Task: estimate the B3LYP+SOC result for monoclinic Sn5S2SeTe2 (space group C2/m, no. 12).
Answer: computed bandgap 0.4 eV

Q: What does MVS give for SnTiO3 (space group P21/m)?
A: The computed bandgap is 2.1 eV.
Measurements on SnTiO3 (R-3) find a band gap of 1.82 eV (powder, diffuse reflectance).

Task: estimate the LDA result for monoclinic In2Mg (space group C2/c, no. 15).
Answer: computed bandgap 0.0 eV

Task: estimate the r²SCAN result for cubic RhPdYMg (space group F-43m, no. 216) (same cell size and shape as MgYPdAg).
Answer: computed bandgap 0.0 eV

Q: What does PBEsol+SOC give for IrRu (space group Pm-3m)?
A: The computed bandgap is 0.0 eV.

Q: What does MS-PBEl give for MgWF6 (space group Fm-3m)?
A: The computed bandgap is 0.0 eV.

Task: estimate the HSE result for orthorhombic Hg2Cd5S6Se (space group Imm2, no. 44) (+2% uniaxial deformation along [100]).
Answer: computed bandgap 1.2 eV

Task: estimate the GGA-PBEsol result for orthorhombic PbSr3O4 (space group Amm2, no. 38) (+3% biaxial strain parallel to (100)).
Answer: computed bandgap 1.9 eV

Task: estimate the PBEsol+DMFT result for orthorhombic Al3NiRu2 (space group Cmmm, no. 65).
Answer: computed bandgap 0.0 eV

Task: estimate the DD-RSH-CAM result for tetragonal SnTiO4 (space group I-4m2, no. 119).
Answer: computed bandgap 5.3 eV

Task: estimate the GGA-PBEsol result for tetragonal CdS (space group I4/m, no. 87).
Answer: computed bandgap 1.3 eV
When CdS (wurtzite, P63mc) is measured, the band gap is 2.42 eV (at Γ).

Q: What does HSE give for cubic SrKP (space group F-43m, no. 216)?
A: The computed bandgap is 1.9 eV.